Simulation summary

compound & space group & case & theory & remark & result & observed \\
\hline
Hf3SSe5 & P3m1 & neutral S vacancy, 36-atom cell & r2SCAN+D3(BJ) & - & average nearest-neighbor outward relaxation at the defect site 0.079 angstrom; maximum host-atom displacement 0.080 angstrom & - \\
ilmenite zinc metastannate & - & antimony at the tin position, 1 in 8 & PBE+D3(BJ) & - & calculated largest energy gap near the Fermi level 1.117 eV; calculated E$_{gap}$ (HOMO-LUMO) 0.000 eV & undoped ZnSnO3 (R-3): band gap 3.7 eV (powder, optical absorption) \\
B3 aluminum arsenide & - & (1 1 0) face, 12.0 Å film & GGA-PBEsol & - & ionization potential 5.4 eV & AlAs (F-43m): ionisation energy 6 eV \\
HfMoN2 & P-6m2 & (11-20) surface, 7.3 Å film & GGA-PBE & - & work function φ 3.6 eV & - \\
CdO & Fm-3m & (110) surface, 6.7 Å film & PBE+D3 & - & work function φ 4.9 eV & - \\
GeSi3O8 & Cmmm & - & GGA-PBEsol & - & calculated largest energy gap near the Fermi level 3.874 eV; calculated E$_{gap}$ (HOMO-LUMO) 3.874 eV & - \\
Ta2O5 & Cmmm & neutral O vacancy (site 2 of 3), 28-atom cell & GGA-PBEsol & - & average nearest-neighbor outward relaxation at the defect site 0.056 angstrom; maximum host-atom displacement 0.217 angstrom & - \\
F$_2$HNa$_3$ & No. 12 & (0 0 1) face, 19.0 Å film & HSE06@PBE & - & calculated E$_g$ (direct) 4.726 eV & - \\
NiPdSi$_2$ & No. 11 & (0 0 1) face, 11.9 Å film & r²SCAN & doubtful: it includes the strain energy of another functional's geometry & surface energy γ 1.8 J m⁻² & - \\
SnGe2SiO8 & P2 & - & GGA-PBEsol & - & formation energy per atom -1.9 eV per atom & - \\
CuTi & - & (11-20) thin film, about 8 Å thick, with Al for the outermost Ti & GGA-PBE & - & work function φ 4.3 eV & - \\
ZrSSe & Imma & - & PET-OMat-S (machine-learned potential) & - & cell volume per atom 25 Å³/atom & - \\
CaSb$_2$Zn$_2$ & No. 164 & bismuth at the calcium position, 1 in 6 & GGA-PBE & - & length of lattice vector a 4.508 angstrom; cell parameter along the c axis 7.494 angstrom; average distance from the impurity site to the 6 nearest atoms 3.213 angstrom; ΔV/V (per-atom volumes) 0.785 % & - \\
ordered Ge$_{1.5}$Si$_{1.5}$N$_4$ & No. 146 & oxygen at the nitrogen position (next to 3 Si), 1 in 16 & r²SCAN & - & calculated largest energy gap near the Fermi level 3.234 eV; calculated E$_{gap}$ (HOMO-LUMO) 0.000 eV & - \\
Na3SbS4 & I-43m & (001) surface, 17.8 Å film & LAK & - & calculated E$_g$ (direct) 2.756 eV & - \\
NbW2MoS8 & Pmm2 & neutral S-on-W antisite (site 1 of 2), 24-atom cell, from the pure elements & PET-OMAD-S (machine-learned potential) & doubtful: it includes the strain energy of another functional's geometry & ΔE$_f$ 4.9 eV & - \\
cinnabar mercury telluride & - & vanadium at the mercury position, 1 in 12 & GGA-PBE & - & energy of substitution 0.5 eV & - \\
In3AlO6 & R3 & - & MACE-MPA-0 (machine-learned potential) & - & formation energy per atom -2.0 eV per atom & - \\
ScGe2SbSe5 & P3m1 & sheet, 1 layer & HSE06 & - & calculated E$_g$ (direct) 1.089 eV & - \\
Ge$_2$Pd$_2$Sr & No. 139 & (1 0 0) face, 6.5 Å film & r²SCAN & - & D(E) averaged from about 0.2 eV below to about 0.2 eV above E$_F$ 0.469 states/eV per atom & - \\
niccolite (nickel arsenide) & - & (10-10) face, 15.6 Å film & LDA & doubtful: it includes the strain energy of another functional's geometry & surface energy γ 1.1 J m⁻² & - \\
IGZO & No. 160 & - & LDA & - & cell volume per atom 11 Å³/atom & - \\
ordered W$_{0.5}$Mo$_{0.5}$Se$_{1.5}$Te$_{0.25}$S$_{0.25}$ & No. 156 & - & GLLB-SC & - & calculated energy band gap 0.5 eV & - \\
ordered Hf$_{0.5}$Ti$_{0.5}$O$_2$ & No. 26 & (1 1 0) face, 3.6 Å film & SevenNet-0 (machine-learned potential) & doubtful & surface energy γ 0.4 J m⁻² & - \\
N$_3$Ti$_2$Zr & No. 164 & iron at the titanium position, 1 in 8 & GGA-PBE & - & energy of substitution 3.8 eV & - \\
AlGaO$_3$ & No. 155 & - & revPBE & - & formation energy per atom -2.2 eV per atom & - \\
TiTa3NbC5 & R3m & Pb substituting for Ta (site 3 of 3), 16.7% Pb & GGA-PBEsol & - & length of lattice vector a 3.149 angstrom; cell parameter along the c axis 39.70 angstrom; average distance from the impurity site to the 6 nearest atoms 2.654 angstrom; ΔV/V (per-atom volumes) 5.408 % & - \\
ordered GaTe$_{0.5}$Se$_{0.5}$ & - & neutral tellurium vacancy (site 3 of 3) in a sheet, 36-atom cell & HSE06@PBE & doubtful & ionization potential 5.6 eV & - \\
AsLiO$_6$Sr$_3$ & No. 167 & - & PBEsol+D3 & doubtful: it includes the strain energy of another functional's geometry & formation energy per atom -2.6 eV per atom & - \\
As$_2$C$_2$Te & No. 164 & iodine at the tellurium position, 1 in 7 & r2SCAN+D3(BJ) & - & D(E) averaged from about 0.4 eV below to about 0.4 eV above E$_F$ 0.234 states/eV per atom & - \\
NaCl-type tin selenide & - & - & PET-MAD-S 1.6 (machine-learned potential) & - & longitudinal wave velocity of the polycrystalline aggregate 3.769 km/s; transverse acoustic velocity v$_T$ in polycrystalline form 2.082 km/s; Debye temperature (elastic) 229.1 K & SnSe (Pnma): transverse speed of sound 1250 m/s (ultrasonic pulse echo), Debye temperature 142 K (single crystal, 300 K, from elastic constants, from sound velocities along b, ultrasonic pulse-echo); SnSe (α, Pnma): longitudinal speed of sound 2.717 km/s \\
AsIn$_3$Sb$_2$ & No. 156 & (11-20) face, 9.0 Å film & PET-OMAD-S (machine-learned potential) & - & surface energy γ 0.4 J m⁻² & - \\